Calculated properties

According to r2SCAN+rVV10, Au substituting for Ni in Heusler LiNi2Ge (space group Fm-3m) (1 in 16) has an energy of substitution of 0.8 eV. At the MACE-MPA-0 (machine-learned potential) level, tungsten tetraboride (space group Immm, no. 71) shows an average volume per atom of 9 Å³/atom. Experimentally, WB4 (P63/mmc) has a volume of 7.42 Å³/atom (diffraction). At the HISS level, a neutral Ga antisite on the Ni site (13-fold site) in YNi4GaAl2 (space group R-3m, no. 166) (32-atom simulation cell) (remark: doubtful: the average over energy may be far from the value at the Fermi level itself, and can even change the other way) shows a near-Fermi-level density of states (DOS, window half-width ≈ 0.4 eV) of 0.344 states/eV per atom. At the PBEsol level, a (100) film of HfWTi2O8 (about 10 Å thick ({100} on the underlying tetragonal axes), with S for the outermost O) shows a WF of 5.5 eV. At the PBEsol level, Ba2SnSiGe2 (space group Pc, no. 7) shows a calculated Eg of 0.0 eV. At the r2SCAN+D3(BJ)-ATM level, Sb substituting for Se (site 1 of 2) in BeCdSe2 (space group Pna2_1, no. 33) (1 out of 16) (remark: doubtful: it includes the strain energy of another functional's geometry) shows an energy of substitution of 3.0 eV. According to SevenNet-0 (machine-learned potential), Ru2AuAl3 (space group P4/mmm) has a lowest zone-center optical phonon frequency (negative if imaginary) of 42.65 cm⁻¹. According to PET-OMAD-S (machine-learned potential), the (11-20) facet of LaZnSi (space group P-6m2, no. 187) (slab thickness = 23.0 Å) has an E_surf of 1.1 J/m^2.